| formula | space group | case | observed | functional | result |
|---|---|---|---|---|---|
| Cs4PtI2 | Cmmm | - | - | DFT (PBE) | formation energy from the elements -0.90 eV per atom |
| PdSnI<sub>6</sub> | P-31c, no. 163 | - | - | r2SCAN+rVV10 | atomic volume 35.4 Å^3/atom |
| TlAgF<sub>2</sub> | Fm-3m, no. 225 | - | - | hybrid DFT (HSE06) | magnetization M 0.00 μB/atom |
| YIrGe2Si | I4mm | no spin | - | DFT (r2SCAN) | ρ<sub>calc</sub> 8.23 g/cm³; cohesive energy per atom 5.40 eV per atom; DOS(E<sub>F</sub>) 0.26 per eV per atom |
| CaSe<sub>2</sub> | Pnnm, no. 58 | - | - | DFT (PBE) | magnetization M 0.00 μB/atom |
| MnP-type PdSi | Pnma | - | density 7.69 g/cm³ | DFT (r2SCAN) | ρ<sub>calc</sub> 7.56 g/cm³; formation energy ΔE<sub>cp</sub> relative to the most competing phases 2 meV atom⁻¹; cohesive energy per atom 4.89 eV per atom; DOS(E<sub>F</sub>) 0.25 per eV per atom |
| H2SiO | P-1 | - | - | r2SCAN+D4 | computed E<sub>gap</sub> 5.69 eV |
| SrBe(CN<sub>2</sub>)<sub>2</sub> | I-42d, no. 122 | - | - | DFT (r2SCAN) | r2SCAN high-frequency relative permittivity 3.30 |
| rhombohedral Fr₃AlCl₆ | #167 | - | - | DD-RSH-CAM with spin-orbit coupling | computed lowest direct band-to-band transition energy minus band gap in DD-RSH-CAM 0.00 eV |
| yttrium orthoborate | Pnma, no. 62 | - | YBO3 (monoclinic pseudo-vaterite, C2/c): bulk modulus 164 GPa (high-pressure powder XRD) | DFT (r2SCAN) | bulk modulus K 132 GPa |
| YCuIn | P-62m, no. 189 | - | - | DFT (PBE) | formation energy from the elements -0.44 eV per atom |
| LaMnNi<sub>4</sub> | P6/mmm, no. 191 | - | - | DFT (PBE) | magnetization M 0.00 μB/atom |